DFT results

CaFe2F8 [I422]
functional: PBE+U
energy of formation: -2.92 eV/atom

CsHClF [Ima2]
functional: DFT-LDA
remark: doubtful: it includes the strain energy of another functional's geometry
energy of formation: -2.00 eV/atom

SiSn [C222]
functional: GGA-PBE
energy of formation: 0.31 eV/atom

antimony(III) telluride [R-3m]
functional: r2SCAN meta-GGA
remark: doubtful: it includes the strain energy of another functional's geometry
energy of formation: -0.11 eV/atom
experiment: formation enthalpy -56.5 kJ/mol (rhombohedral, 298 K)

Ga4P2AsSb [Cm]
functional: PBE+D3(BJ)
remark: doubtful: it includes the strain energy of another functional's geometry
energy of formation: -0.25 eV/atom

W2SeTe3 [Imm2], Imm2 order with 29% unlike pairs
functional: rev-vdW-DF2
energy of formation: -0.16 eV/atom

rhombohedral bismuth(III) selenide
functional: DFT-LDA
energy of formation: -0.36 eV/atom
experiment: formation enthalpy -139.95 kJ/mol

Hf3NbO8 [P-4m2]
functional: DFT-LDA
remark: doubtful: it includes the strain energy of another functional's geometry
energy of formation: -3.61 eV/atom

In3Ga3N4Sb2 [Cm]
functional: PET-MAD-S 1.6+D3(BJ) (machine-learned potential)
energy of formation: -0.08 eV/atom

InAlO3 [R32]
functional: GGA-PBE
energy of formation: -2.13 eV/atom

Ge3Si5 [R3m]
functional: SevenNet-0 (machine-learned potential)
energy of formation: -0.01 eV/atom

Pd2AlSi2 [P-3m1]
functional: GGA-PBEsol
energy of formation: -0.41 eV/atom

Y4CoPt6Ga6 [Im-3m]
functional: GGA-PBE
energy of formation: -0.92 eV/atom

TiNiSi-type MnNiSi
functional: GGA-PBEsol
energy of formation: -0.53 eV/atom

SnGe [P63mc]
functional: PET-MAD-S 1.6 (machine-learned potential)
energy of formation: 0.03 eV/atom

SiC [P-6m2]
functional: r2SCAN meta-GGA
energy of formation: 1.12 eV/atom
experiment: SiC (F-43m): formation enthalpy -73.1 kJ/mol (give or take 0.033, at 298 K)